DFT results

Within PBEsol, GaAlS3 [Cc] (+0.5% uniaxial strain along [001]) is found to have a static dielectric constant ε0 of 9.8.
Within SCAN+rVV10, trigonal Mg2B [P-3m1] is found to have an atomic volume of 15.7 Å3/atom.
pyrite-type SnN2 was studied in r2SCAN, where its Poisson's ratio (Voigt–Reuss–Hill average) equals 0.201, its longitudinal sound speed in the polycrystalline material equals 7.574 km/s, its shear sound speed (polycrystalline) equals 4.634 km/s and its ΘD (elastic) equals 684.9 K.
Within r2SCAN, orthorhombic Mg2ZnSTe2 [Imm2] is found to have a ρ_calc of 3.935 g/cm³, a mean nearest-neighbour distance of 2.589 Å, a lattice constant a of 4.280 Å, a lattice parameter b of 4.336 Å, a c lattice constant of 18.24 Å and a Zn-site bond length averaged over the 4 nearest neighbours of 2.543 Å.
tetragonal zinc indium selenide [P-42m] was studied in PBEsol, where its stiffness matrix element C13 equals 30.63 GPa, its stiffness matrix element C33 equals 53.50 GPa, its stiffness matrix element C44 equals 29.22 GPa, its Poisson's ratio (Voigt–Reuss–Hill average) equals 0.276, its longitudinal sound speed in the polycrystalline material equals 3.458 km/s and its shear sound speed (polycrystalline) equals 1.923 km/s.
Within LDA, orthorhombic HfTaW4 [Cmmm] is found to have a computed band gap of 0.00 eV.
Zr2Si [I4/mcm] was studied in HSE06, where its DOS near EF (about ±0.4 eV) equals 0.354 states/eV per atom and its max. Γ phonon freq. (computed cell) equals 338.3 1/cm.
Within PBEsol, cubic PtPd6Au [Fm-3m] is found to have an intrinsic resistivity at 300 K of 9.0 μΩ·cm.
Within PBEsol, Na2LiRhH6 [Fm-3m] is found to have a static dielectric constant ε0 of 10.8.
orthorhombic AcAg2BSe4 [I222] was studied in AM05 (remark: doubtful: it includes the strain energy of another functional's geometry), where its formation energy per atom equals -0.70 eV/atom.
Within r2SCAN, SrTlAlTeSe3 [Aem2] is found to have a formation energy per atom of -1.08 eV/atom.
Within PET-OMat-S (machine-learned potential), Ge3SeTe2 [Immm] is found to have a compression modulus of 46 GPa.
Within PBEsol, wurtzite cadmium telluride [P6_3mc] is found to have a computed band gap of 0.68 eV. Measurements on CdTe (P63mc) find a band gap of 1.47 eV (film, UV-Vis absorption).
La3YBi4 [Cmmm] was studied in BEEF-vdW, where its computed band gap equals 0.00 eV.
CaPt3Si [I4mm] was studied in PBEsol, where its stiffness matrix element C33 equals 272.1 GPa, its stiffness matrix element C44 equals 57.97 GPa, its isotropically averaged Drude plasma energy equals 3.261 eV, its ωp (basal plane) equals 3.188 eV, its free-carrier plasma energy in the c direction equals 3.401 eV and its bulk resistivity × MFP, directional mean equals 28.32 10⁻¹⁶ Ω m².
Within SCAN, C40 chromium disilicide [P6_222] (biaxial ε∥ = -1%, (0001) plane) is found to have an atomic volume of 11.4 Å3/atom. Experimentally, unstrained CrSi2 (P6422) has a volume of 12.02 Å³/atom (diffraction).
trigonal CdSbAs [P3m1] was studied in PBEsol, where its ΘD (elastic) equals 210.2 K.
Within PBEsol, rhombohedral nickel metasilicate [R-3] is found to have a lowest zone-center optical phonon frequency (negative if imaginary) of 200.9 1/cm.
Within r2SCAN, Cs2PtH2 [I4/mmm] is found to have a lattice constant a of 4.463 Å, a c lattice constant of 13.25 Å, a ρ_calc of 5.827 g/cm³, a mean nearest-neighbour distance of 2.262 Å and a mean bond length at the Cs site for 5-fold coordination of 3.159 Å.
Within r2SCAN, cubic silicon [Ia-3] is found to have an atomic volume of 18.3 Å3/atom. Experiment gives Si (Ia-3) a volume of 18.26 Å³/atom (diffraction).
Within r2SCAN, tetragonal Sc4HfAg [P4/mmm] is found to have a ρ × λ parallel to the c axis of 23.10 10⁻¹⁶ Ω m².
Within DD-r²SCANH, trigonal RbPbTlBr6 [P312] (under biaxial strain of +1.5% in the (11-20) plane, other dimensions fixed) is found to have a computed Eg (direct) of 3.653 eV.
CaTaNO2 [I4/mcm] was studied in r²SCAN+D3(BJ), where its formation energy per atom equals -2.68 eV/atom.
tetragonal AgCuAl6 [P4/mmm] was studied in PET-MAD-S 1.6 (machine-learned potential), where its stiffness matrix element C44 equals 33.98 GPa, its Poisson's ratio (Voigt–Reuss–Hill average) equals 0.325, its longitudinal sound speed in the polycrystalline material equals 5.724 km/s, its shear sound speed (polycrystalline) equals 2.916 km/s and its ΘD (elastic) equals 391.8 K.
Within PBEsol, hexagonal MnPd5 [P-62m] (shear strain of +4.5% between the [1-100] and [11-20] directions) (remark: not the ground state) is found to have a mean nearest-neighbour distance of 2.677 Å, a minimum first-shell distance around Mn of 2.673 Å and a distance from Mn to its farthest first-shell neighbor of 2.803 Å.
Na2V2Br5Cl [Amm2] was studied in vdW-DF2 (remark: not the ground state), where its magnetic moment per atom equals 0.60 Bohr magnetons per atom.
Within PBEsol, triclinic Zn2Cd3HgO6 [P1] is found to have a shear sound speed (polycrystalline) of 1.627 km/s and a ΘD (elastic) of 224.7 K.
rhombohedral Ga4BP4Sb [R3m] (12 GPa) was studied in PET-OMAD-S (machine-learned potential), where its atomic volume equals 17.5 Å3/atom.
Al2PAs [R3m] (+1.5% biaxial strain in the (0001) plane) was studied in r2SCAN, where its lattice constant a equals 4.000 Å, its c lattice constant equals 19.17 Å, its ρ_calc equals 2.998 g/cm³, its mean nearest-neighbour distance equals 2.405 Å, its minimum first-shell distance around P equals 2.373 Å and its distance from P to its farthest first-shell neighbor equals 2.422 Å.
Within LDA, tetragonal Y4AgIn [P4/mmm] is found to have an atomic volume of 25.8 Å3/atom.
Within r2SCAN, Mo3Rh2Pt [P3m1] is found to have a formation energy per atom of -0.01 eV/atom.
Within SevenNet-l3i5 (machine-learned potential), tetragonal Ba4MgZn3Ge4 [I-42m] is found to have a formation energy per atom of -0.49 eV/atom.